First-principles data

compound & space group & theory & theoretical band gap [eV] & experiment \\
\hline
Gd$_4$MgRh & F-43m & r2SCAN meta-GGA & 0.00 & - \\
KPdNpTe$_3$ & P2$_1$/m & HSE06 hybrid DFT & 0.00 & - \\
Ba2UOsO8 & P-1 & HSE06 hybrid DFT & 1.81 & - \\
LaRh2Al2 & I4/mmm & r2SCAN meta-GGA & 0.00 & - \\
Ti$_{2}$I$_{5}$Br & Amm2 & HSE06 hybrid DFT & 2.07 & - \\
Ti$_5$Ga$_3$ & P6$_3$/mcm & r2SCAN meta-GGA & 0.00 & - \\
CuRhSe$_2$ & P2$_1$/m & HSE06 hybrid DFT & 0.81 & - \\
AlCrTe4 & P2/m & r2SCAN+rVV10 & 0.00 & - \\
ZnCo$_4$S$_8$ & F-43m & HSE06 hybrid DFT & 0.00 & - \\
RbZn$_2$AsH$_2$ & Cmcm & HSE06 hybrid DFT & 2.61 & - \\
In$_3$SnSe$_6$ & P2$_1$/m & HSE06 hybrid DFT & 0.00 & - \\
Mg$_4$RuIrGe$_2$ & P-6m2 & r2SCAN meta-GGA & 0.00 & - \\
ScMnRuSi$_2$ & I-4m2 & r2SCAN meta-GGA & 0.00 & - \\
C$_8$H$_3$BrS$_3$ & P2$_1$/c & HSE06 hybrid DFT & 3.68 & - \\
Cs$_2$NaCrO$_4$ & P2$_1$ & HSE06 hybrid DFT & 2.41 & - \\
YbH$_2$ & P6$_3$/mmc & HSE06 hybrid DFT & 0.15 & - \\
MgHgTe2 & P-4m2 & HSE06 hybrid DFT & 1.41 & - \\
V$_2$Fe$_4$Al$_3$ & P-3m1 & r2SCAN meta-GGA & 0.00 & - \\
defect stannite ZnGa$_2$Se$_4$ & - & HSE06 hybrid DFT & 2.09 & band gap 2.44 eV (defective stannite, single crystal, 0 K, temperature-dependent optical absorption) \\
Zr2GaC & R3m & r2SCAN meta-GGA & 0.00 & - \\
CrWMoO$_6$ & P-31c & HSE06 hybrid DFT & 1.74 & - \\
Li$_2$SrThSe$_4$ & P2/m & r2SCAN+rVV10 & 2.01 & - \\
La2EuPt3Pb3 & Amm2 & r2SCAN meta-GGA & 0.00 & - \\
Mn$_2$Pt$_5$Ge & Pbam & r2SCAN meta-GGA & 0.00 & - \\